{"formula": "ReMoS3Te", "sg": "No. 156", "case": "external pressure of 6 GPa", "xc": "LDA", "DOS within ~0.2 eV of EF [states/eV per atom]": 0.326}
{"formula": "Mg2Pt3As", "sg": "No. 166", "case": "cell parameters taken from Mg2Ni3As", "xc": "PBEsol", "remark": "without LO-TO splitting", "highest Γ-point phonon frequency [cm-1]": 448}
{"formula": "ordered Ba0.25Sr0.75S", "sg": "No. 65", "xc": "HSE06", "V/N [Å3/atom]": 28.9}
{"formula": "YTi2N3", "sg": "No. 139", "case": "external pressure of 4.5 GPa", "xc": "PBEsol", "remark": "without LO-TO splitting", "highest Γ-point phonon frequency [cm-1]": 621}
{"formula": "BaAg2AlS4", "sg": "No. 23", "xc": "PBEsol", "remark": "doubtful", "electron-phonon interaction constant lambda": 0.715, "mean free path le of conduction electrons at 300 K [nm]": 2.946}
{"formula": "Sc3VO4Br4", "sg": "No. 42", "case": "external pressure of 3 GPa", "xc": "r²SCAN+D3(BJ)", "largest V–ligand distance in the first coordination shell [angstrom]": 2.127, "relative volume change [%]": -6.567}
{"formula": "Y2S2Se", "sg": "No. 71", "case": "cell parameters taken from Sc2S2Se", "xc": "r2SCAN", "mean NN distance [angstrom]": 2.590, "mean Y-site bond distance (CN = 6) [angstrom]": 2.645}
{"formula": "Ga2Se2Te", "sg": "R-3m", "case": "+1% biaxial strain in the (0001) plane", "xc": "r²SCAN+rVV10", "remark": "without LO-TO splitting", "highest Γ-point phonon frequency [cm-1]": 231}
{"formula": "TlLiCd3O4", "sg": "Cm", "xc": "MACE-MPA-0 (machine-learned potential)", "V/N [Å3/atom]": 16.0}
{"formula": "SbAsO4", "sg": "No. 88", "experiment": "SbAsO4 (P21/m): volume 14.65 Å³/atom (diffraction)", "xc": "SevenNet-l3i5 (machine-learned potential)", "V/N [Å3/atom]": 12.6}
{"formula": "VAl2F4", "sg": "No. 139", "xc": "HSE06", "remark": "without LO-TO splitting", "highest Γ-point phonon frequency [cm-1]": 634}
{"formula": "CaScCuTe3", "sg": "No. 11", "xc": "PBEsol", "V/N [Å3/atom]": 26.1}
{"formula": "In4CN2O", "sg": "No. 121", "xc": "r²SCAN+D4", "V/N [Å3/atom]": 15.9}
{"formula": "AgZnGaSe3", "sg": "Cm", "xc": "PBEsol", "minimum optical phonon frequency ω_min at the Γ point (imaginary modes negative) [cm-1]": 34.78}
{"formula": "CaBi2ZrO6", "sg": "No. 148", "xc": "LDA", "formation enthalpy [eV/atom]": -2.65}
{"formula": "ordered Mo0.75W0.25O3", "sg": "No. 8", "xc": "PET-MAD-S 1.6 (machine-learned potential)", "V/N [Å3/atom]": 14.1}
{"formula": "Ga4Al2As5Sb", "sg": "No. 156", "xc": "B3PW91", "V/N [Å3/atom]": 24.1}
{"formula": "ZrTe2", "sg": "No. 186", "experiment": "ZrTe2 (P-3m1): density 6.38 g/cm³", "xc": "rVV10", "crystal density [g/cc]": 6.008, "mean NN distance [angstrom]": 2.936, "lattice parameter a [angstrom]": 4.014, "c-axis length [angstrom]": 13.72, "mean Zr-site bond distance (CN = 6) [angstrom]": 2.938}
{"formula": "Rh2AuZn3", "sg": "No. 65", "xc": "PBEsol+DMFT", "highest long-lived on-site d-electron moment in the paramagnetic (PM) phase [μB]": 0.033, "largest equal-time local magnetic moment of any d shell [μB]": 1.039, "quasi-particle mass in units of the bare band mass": 1.085}
{"formula": "ordered PbGe0.25Sn0.75", "sg": "No. 8", "xc": "HSE06", "calculated band gap [eV]": 0.00}
{"formula": "ZrAl3", "sg": "No. 166", "experiment": "ZrAl3 (I4/mmm): Debye temperature 575 K (from elastic constants, from measured room-temperature elastic constants)", "xc": "r2SCAN", "Debye temperature derived from elastic moduli [K]": 552.2}
{"formula": "Ge-III", "case": "+2.25% [110]/[001] shear strain", "xc": "Tersoff (force field)", "elastic strain energy [meV per atom]": 0.788, "τ [GPa]": 0.513}
{"formula": "V3Se", "sg": "No. 223", "xc": "PBEsol", "minimum optical phonon frequency ω_min at the Γ point (imaginary modes negative) [cm-1]": 158.5}
{"formula": "TaW3Mo4", "sg": "No. 47", "xc": "PBEsol", "remark": "without LO-TO splitting", "highest Γ-point phonon frequency [cm-1]": 269}